{"formula": "Ni2O7P2", "sg": "C2/m", "xc": "HSE06", "largest absolute integrated magnetization in any Ni atomic sphere [μB]": 1.75}
{"formula": "Ca2MoO6Ti", "sg": "P2_1/c", "xc": "HSE06", "largest absolute integrated magnetization in any Mo atomic sphere [μB]": 1.03}
{"formula": "RaCuFeCmO5", "sg": "P4mm", "xc": "HSE06", "max abs(mCm) within atomic spheres [μB]": 6.52, "largest absolute integrated magnetization in any Fe atomic sphere [μB]": 3.75, "largest absolute integrated magnetization in any Cu atomic sphere [μB]": 0.68, "largest absolute integrated magnetization in any O atomic sphere [μB]": 0.24}
{"formula": "Co2CuF8Na", "sg": "Cmmm", "xc": "HSE06", "largest absolute integrated magnetization in any Co atomic sphere [μB]": 2.97, "largest absolute integrated magnetization in any Cu atomic sphere [μB]": 0.82, "largest absolute integrated magnetization in any F atomic sphere [μB]": 0.13}
{"formula": "AuCl8Cu2Na", "sg": "P2/m", "xc": "HSE06", "largest absolute integrated magnetization in any Cu atomic sphere [μB]": 0.65, "largest absolute integrated magnetization in any Cl atomic sphere [μB]": 0.15}
{"formula": "AgF5PdRb", "sg": "Imma", "xc": "HSE06", "largest absolute integrated magnetization in any Ag atomic sphere [μB]": 0.49, "largest absolute integrated magnetization in any Pd atomic sphere [μB]": 0.19, "largest absolute integrated magnetization in any F atomic sphere [μB]": 0.17}
{"formula": "CrF8Na2Rb", "sg": "P-1", "xc": "HSE06", "largest absolute integrated magnetization in any Cr atomic sphere [μB]": 1.63, "largest absolute integrated magnetization in any F atomic sphere [μB]": 0.48}
{"formula": "o-HoMnO3", "xc": "HSE06", "remark": "4f moments left out", "largest absolute integrated magnetization in any Mn atomic sphere [μB]": 3.32, "expt.": "HoMnO3 (P63cm): ordered moment = 3.1 μB (for Mn, roughly, at 2 K, by neutron diffraction, on a powder)"}